First-principles data

When PbCuO2 [Imma] is calculated with r²SCAN, the shear modulus is 31 GPa and the Young's modulus is 84 GPa.

When D03 Ta3W is calculated with revTPSS, the density is 17.72 g/cm³ and the states at Fermi level is 0.98 per eV per atom.

We ran r2SCAN+U on the (120) face of perovskite CaMnO3 [#62] and found that its surface energy is 1.6 J/m².

When the (110) face of thortveitite-type Mg2As2O7 [#12] is calculated with r²SCAN, the surface energy is 0.6 J/m².

When the (103) surface of ScNiRu [Imma] (no spin) is calculated with r²SCAN, the surface energy is 2.2 J/m².

We ran r²SCAN on AgPS [#60] and found that its shear modulus is 14 GPa and its Young's modulus is 39 GPa.

We ran r²SCAN on Fe8Co2Ga [#12] and found that its elongation of the equilibrium shape is 1.03, its flatness of the equilibrium shape is 1.03, its mean surface energy of the equilibrium shape is 2.37 J/m², its formation energy of a 5 nm particle is 0.125 eV per atom and its sphericity of the equilibrium shape is 0.96.

When Tl3MnO4 [#173] is calculated with r2SCAN+U, the theoretical band gap is 1.7 eV.

We ran HSE on Ag2ZnSiO4 [#7] and found that its theoretical least direct gap is 2.36 eV and its theoretical band gap with spin-orbit coupling is 2.19 eV.

When the (111) surface of LiRhAl2 [Fm-3m] is calculated with r2SCAN+rVV10, the surface energy is 1.6 J/m².

When La3Ni2Si3 [#63] is calculated with r²SCAN, the mean energy of a set of vacancies is 1.52 eV.

When Mg2Ag5Sn [Pbam] is calculated with r2SCAN+rVV10, the density is 8.11 g/cm³, the energy above competing phases is 17 meV/atom, the cohesive energy is 2.97 eV/atom and the states at Fermi level is 0.27 per eV per atom.

We ran r2SCAN+rVV10 on the (201) face of HfTi4N4 [#12] and found that its work function is 3.1 eV.

When the (20-1) face of TaSe3 [#11] is calculated with rev-vdW-DF2, the work function is 5.4 eV.

When La24Ti11GeO60 [#6] is calculated with r²SCAN, the volume is 15 Å³ per atom.

We ran r²SCAN on Y3SiS2 [#71] and found that its magnetic moment is 0.0 μB per atom.

We ran a search for surface states (r2SCAN) on wurtzite-derived Zn3MoN4 (remark: may differ on a face or cut of like energy) and found that its theoretical reach of empty surface states into the gap is 0.06 eV, its theoretical reach of filled surface states into the gap is 0.18 eV and its theoretical part of the gap that surface states fill is 0.24 eV.

When Sr2Mg(AsO4)2 [#14] is calculated with r²SCAN, the shear modulus is 30 GPa and the Young's modulus is 79 GPa.

We ran r2SCAN+rVV10 on Sr2CaTi3O9 [#123] and found that its magnetic moment is 0.0 μB per atom.

We ran HSE on AgCuI2 [#122] and found that its theoretical band gap is 2.4 eV.

We ran RPA, on RPBE's structures on the (10-10) surface of Zr5Ge3 [P63/mcm] and found that its adsorption energy of CO in the RPA is -2.45 eV.

We ran DD-r2SCANH with spin-orbit coupling on Ba2Si3O8 [P21] and found that its theoretical band gap is 8.4 eV.

When Y6TeO12 [R-3] is calculated with r2SCAN+rVV10, the density is 5.54 g/cm³, the energy above competing phases is -47 meV/atom and the cohesive energy is 6.77 eV/atom.

When SrHf(PO4)2 [#12] is calculated with r²SCAN, the shear modulus is 44 GPa and the Young's modulus is 108 GPa.

When RbCu2(SO4)2(OH)·H2O [#8] is calculated with r2SCAN, with faces that a learned potential relaxed and DFT didn't, the formation energy of a 5 nm particle, from slabs that a learned potential relaxed and DFT didn't is -1.287 eV per atom.

We ran r²SCAN on InGa(BO3)2 [R-3] and found that its volume is 9 Å³ per atom.

We ran HSE on Cd4SiSe6 [#9] and found that its theoretical least direct gap is 1.78 eV, its theoretical band gap with spin-orbit coupling is 1.73 eV, its density is 5.33 g/cm³ and its energy above competing phases is 12 meV/atom. Experiment gives it a band gap of 1.74 eV (single crystal, direct, photocurrent quantum yield spectra), a band gap of 1.95 eV (monoclinic) and a density of 5.571 g/cm³ (α, monoclinic, X-ray density, X-ray diffraction).

When hexagonal Co3N is calculated with r²SCAN, the density is 8.19 g/cm³, the energy above competing phases is 174 meV/atom, the cohesive energy is 4.57 eV/atom and the states at Fermi level is 0.43 per eV per atom. In the lab, Co3N (hexagonal close-packed) shows a density of 7.92 g/cm³.

When the (111) face of fcc Cu is calculated with r²SCAN, the work function is 4.9 eV. In experiments on it, the work function is 4.94 eV (fcc, single crystal, (111) face, photoemission).

We ran r2SCAN+rVV10 on the (021) face of Ba4InI3 [#13] and found that its surface energy is 0.4 J/m².

We ran r²SCAN on GdMgPt [#189] and found that its volume is 22 Å³ per atom. Measurements on it find a volume of 21.44 Å³/atom (diffraction).

When the (10-14) face of KHoTe2 [#166] is calculated with r2SCAN+rVV10 (remark: 4f levels left out), the ionization energy is 4.8 eV.